{"compound": "HfPtO4", "space_group": "Cmmm", "system": "started as Cmmm", "method": "HSE06+D3", "theoretical smallest valence-to-conduction band gap at the same k-point [eV]": 2.208, "energy relative to the I41md phase [meV/atom]": -20.50}
{"compound": "trigonal ordered HfSe1.8Te0.2", "space_group": "P3m1, No. 156", "system": "+2% biaxial strain in (0001), no Poisson relaxation", "method": "HSE06+D3(BJ)", "theoretical smallest valence-to-conduction band gap at the same k-point [eV]": 1.070}
{"compound": "3R-CuInO2", "system": "+3% shear, axes [1-100] and [11-20]", "method": "HSE06", "theoretical smallest valence-to-conduction band gap at the same k-point [eV]": 2.630, "E_strained − E_unstrained [meV/atom]": 2.187, "stress in shear [GPa]": 1.704}
{"compound": "monoclinic C18H10I2N2", "space_group": "P2_1/c, No. 14", "method": "HISS", "theoretical smallest valence-to-conduction band gap at the same k-point [eV]": 3.201, "direction-averaged hole mass m_h (harmonic mean) [mₑ]": 2.287}
{"compound": "rhombohedral S", "space_group": "R-3, No. 148", "system": "under 1 GPa", "method": "DD-r²SCANH", "theoretical smallest valence-to-conduction band gap at the same k-point [eV]": 3.702}
{"compound": "monoclinic ZrTi2GeO8", "space_group": "Cm, No. 8", "method": "HSE06", "theoretical smallest valence-to-conduction band gap at the same k-point [eV]": 4.481}
{"compound": "orthorhombic Ga2BN3", "space_group": "Imm2, No. 44", "system": "under 5 GPa", "method": "HSE06", "theoretical smallest valence-to-conduction band gap at the same k-point [eV]": 4.250, "direction-averaged hole mass m_h (harmonic mean) [mₑ]": 0.499}
{"compound": "Mg2Pb2P3As", "space_group": "C2", "system": "on the lattice of Mg2Sn2P3As", "method": "HSE06", "theoretical smallest valence-to-conduction band gap at the same k-point [eV]": 1.121, "Hill-averaged shear modulus G_H [GPa]": 24.05, "E_VRH [GPa]": 64.38, "Poisson's ratio ν_H in the Hill approximation": 0.339, "longitudinal sound velocity v_l (polycrystalline) [km/s]": 4.386, "transverse elastic wave velocity in the polycrystal [km/s]": 2.167}
{"compound": "tetragonal zircon BiVO4", "system": "+1.5% [001] uniaxial strain", "method": "PBEsol", "theoretical smallest valence-to-conduction band gap at the same k-point [eV]": 2.565}
{"compound": "MgCdS2", "space_group": "P-4m2", "method": "MS0", "theoretical smallest valence-to-conduction band gap at the same k-point [eV]": 2.584}
{"compound": "orthorhombic InGa5Al2P2As6", "space_group": "Fmm2, No. 42", "system": "biaxial ε_∥ = -4.5%, (001) plane", "method": "r2SCAN", "theoretical smallest valence-to-conduction band gap at the same k-point [eV]": 1.391}
{"compound": "tetragonal K2TeO2F4", "space_group": "I4/m, No. 87", "system": "in the unit cell of Rb2TeO2F4", "method": "mBJ", "theoretical smallest valence-to-conduction band gap at the same k-point [eV]": 6.028}
{"compound": "trigonal Cd3ZnS3Te", "space_group": "P3m1, No. 156", "system": "under 3 GPa", "method": "r2SCAN", "theoretical smallest valence-to-conduction band gap at the same k-point [eV]": 0.212}
{"compound": "Pb2ScTaO6", "space_group": "Pmm2", "method": "HSE06", "theoretical smallest valence-to-conduction band gap at the same k-point [eV]": 3.839}
{"compound": "SrGaTaSe5", "space_group": "C2/c", "method": "HSE06", "theoretical smallest valence-to-conduction band gap at the same k-point [eV]": 0.285}
{"compound": "triclinic H3Se2", "space_group": "P1, No. 1", "system": "under 4 GPa", "method": "PBEsol+D3(BJ)", "theoretical smallest valence-to-conduction band gap at the same k-point [eV]": 2.341}
{"compound": "monoclinic FrAg2CuTe2", "space_group": "C2/m, No. 12", "system": "in the unit cell of FrAg2CuSe2", "method": "HSE06", "theoretical smallest valence-to-conduction band gap at the same k-point [eV]": 2.789, "Hill-averaged shear modulus G_H [GPa]": 7.47, "E_VRH [GPa]": 19.59, "Poisson's ratio ν_H in the Hill approximation": 0.311, "longitudinal sound velocity v_l (polycrystalline) [km/s]": 2.144, "transverse elastic wave velocity in the polycrystal [km/s]": 1.123}
{"compound": "monoclinic Li2HgSnS2Te2", "space_group": "C2, No. 5", "system": "+3.6% shear, axes [010] and [001]", "method": "r2SCAN", "theoretical smallest valence-to-conduction band gap at the same k-point [eV]": 1.433}
{"compound": "In3Al3S2Te4", "space_group": "Cm", "system": "on the lattice of In3Ga3S2Te4", "method": "r2SCAN", "theoretical smallest valence-to-conduction band gap at the same k-point [eV]": 1.582}
{"compound": "B2Al5P7", "space_group": "R3m", "method": "TPSS", "theoretical smallest valence-to-conduction band gap at the same k-point [eV]": 1.294}
{"compound": "tetragonal CaZn2O3", "space_group": "I-4m2, No. 119", "method": "GW (G0W0 from PBE)", "theoretical smallest valence-to-conduction band gap at the same k-point [eV]": 2.841}
{"compound": "2H-MoTe2", "space_group": "P63/mmc", "method": "rVV10", "theoretical smallest valence-to-conduction band gap at the same k-point [eV]": 0.928, "experiment": "smallest direct gap 1.06 eV (spectroscopic ellipsometry)"}
{"compound": "Mg2CdI6", "space_group": "C2/m", "system": "at 2 GPa", "method": "DSH", "theoretical smallest valence-to-conduction band gap at the same k-point [eV]": 4.270}
{"compound": "monoclinic In3AsS3", "space_group": "Cm, No. 8", "system": "biaxial ε_∥ = -2.25%, (010) plane", "method": "HSE06", "theoretical smallest valence-to-conduction band gap at the same k-point [eV]": 1.482, "E_strained − E_unstrained [meV/atom]": 6.287, "mean in-plane stress σ_∥ (positive = tensile) [GPa]": -1.565}
{"compound": "CS14", "space_group": "R-3m", "system": "at 8 GPa", "method": "RS-DDH", "theoretical smallest valence-to-conduction band gap at the same k-point [eV]": 3.156}
{"compound": "monoclinic C13H10N4O5", "space_group": "C2, No. 5", "system": "under 2 GPa", "method": "r²SCAN-L", "theoretical smallest valence-to-conduction band gap at the same k-point [eV]": 1.806}
{"compound": "cubic K2LiGaF6", "space_group": "Fm-3m, No. 225", "system": "under 5 GPa", "method": "revPBE0", "theoretical smallest valence-to-conduction band gap at the same k-point [eV]": 10.19}
{"compound": "Tl2PdO2", "space_group": "Immm", "method": "LMBJ", "remark": "doubtful: the gap is so narrow that the bands may be crossed or inverted", "theoretical smallest valence-to-conduction band gap at the same k-point [eV]": 0.434}
{"compound": "tetragonal Sn2Si5C", "space_group": "I-4, No. 82", "method": "HSE06", "theoretical smallest valence-to-conduction band gap at the same k-point [eV]": 0.908}
{"compound": "monoclinic Lu2Nb2SiO9", "space_group": "C2/m, No. 12", "method": "HSE06", "theoretical smallest valence-to-conduction band gap at the same k-point [eV]": 1.259}
{"compound": "ZrNI", "system": "nanosheet", "method": "r2SCAN", "theoretical smallest valence-to-conduction band gap at the same k-point [eV]": 2.210}
{"compound": "wurtzite-stannite MgCu2SiS4", "system": "biaxial ε_∥ = -1%, (001) plane", "method": "mBJ", "theoretical smallest valence-to-conduction band gap at the same k-point [eV]": 2.528, "experiment": "unstrained MgCu2SiS4 (Pmn21): band gap 3.2 eV (powder, UV/Vis/NIR diffuse reflectance)"}